GdCoIn5 (P4/mmm): calculated and measured properties

Lattice constant a: expt.: 4.568 Å (single crystal, X-ray diffraction) | calculated: GGA-PBEsol 4.517 Å
Lattice constant c: expt.: 7.469 Å (X-ray diffraction) | calculated: GGA-PBEsol 7.408 Å